Calculations on tetragonal LaEuO2I2 in P4mm with the Hubbard-I limit (on PBEsol, with multiplets scaled to measurement) yield a charge transfer energy Δ_CT from the occupied bands to the 4f shell of 2.2 eV and a valency of the lanthanide ion within Hubbard-I of 3.